Computed values

r2SCAN meta-GGA run on Li2 S5 Sr2 Th1 in C2/m, #12 finished: calculated smallest direct gap = 2.244 eV
HSE06 hybrid DFT run on Ag1 Al2 I1 S3 in Cm, #8 finished: calculated smallest direct gap = 2.945 eV
HSE06@PBE run on B1 In1 N2 in P-4m2, #115, 1.5 GPa finished: calculated smallest direct gap = 1.983 eV
TASK run on tungsten(IV) telluride (WTe2) in P-6m2, #187 finished: calculated smallest direct gap = 1.171 eV
PBEsol+D3 run on Ca1 Mg5 P4 in P-3m1, #164, +0.8% equibiaxial strain in (0001) finished: calculated smallest direct gap = 1.912 eV
DFT (PBEsol) run on In4 P4 S1 Zn1 in R3m, #160 finished: calculated smallest direct gap = 0.513 eV
HSE06 hybrid DFT run on Ge1 Nb1 Rh1 in F-43m, #216 finished: calculated smallest direct gap = 1.732 eV
mTASK run on Ge1 P4 Sn1 Zn2 in I-4, #82 finished: calculated smallest direct gap = 2.327 eV
PBE0-1/3 run on MgZn3Te4 in R3m finished: calculated smallest direct gap = 3.385 eV; vs measured: MgZn3Te4 (alloy, F-43m): band gap 2.4 eV (UV-vis-NIR transmittance)
HSE06 hybrid DFT run on Ag1 As1 Cl6 Fr2 in Fm-3m, #225, +2.4% biaxial (001) strain at constant perpendicular cell length finished: calculated smallest direct gap = 3.280 eV
HISS run on Au1 La1 S1 Sr1 Te2 in Cmcm, #63, +1.6% biaxial (001) strain at constant perpendicular cell length finished: calculated smallest direct gap = 1.713 eV
r²SCANh run on Ag1 Ba1 Bi1 S3 in P21/m, #11 finished: calculated smallest direct gap = 1.977 eV
HSE06 hybrid DFT run on Ba2 Cd1 H6 in P-3m1, #164, cell parameters taken from Ba2MgH6 finished: calculated smallest direct gap = 2.449 eV
HLE17 run on Br2 Cl1 Y1 in P1, #1 finished: calculated smallest direct gap = 4.484 eV
MS2 run on NaScSe2 in P-3m1 finished: calculated smallest direct gap = 2.377 eV
HSE06 hybrid DFT run on K1 Sb1 Te2 in R-3m, #166 finished: calculated smallest direct gap = 1.647 eV
r²SCAN+rVV10 run on trigonal elemental selenium in P3121, #152, +0.8% equibiaxial strain in (11-20) finished: calculated smallest direct gap = 1.099 eV; vs measured: unstrained Se (P3221): smallest direct gap 1.95 eV (at an unstated temperature)
DFT (PBEsol) run on Cd1 Cu2 S2 Se2 Si1 in Fmm2, #42 finished: calculated smallest direct gap = 0.731 eV
HSE06 hybrid DFT run on Ag2 Cu1 Ta1 Te4 in P-42m, #111 finished: calculated smallest direct gap = 2.266 eV
HSE06 hybrid DFT run on barium monosulfide (BaS) in R3m, #160 finished: calculated smallest direct gap = 3.448 eV; vs measured: BaS (NaCl structure, Fm-3m): smallest direct gap 3.94 eV (2 K, at X)
DFT-LDA run on Al4PAs3 in P3m1, on the lattice of Ga4PAs3 finished: calculated smallest direct gap = 1.713 eV
HSE12s run on Cd1 Pb2 S2 Se1 in P-3m1, #164 finished: calculated smallest direct gap = 1.257 eV
rev-vdW-DF2 run on LaSc2Ga2N5 in R-3m, on the lattice of YSc2Ga2N5 (remark: doubtful: the gap is so narrow that the bands may be crossed or inverted) finished: calculated smallest direct gap = 0.465 eV
RS-DDH run on Al3 B1 N4 in P-43m, #215, 4.5 GPa finished: calculated smallest direct gap = 5.174 eV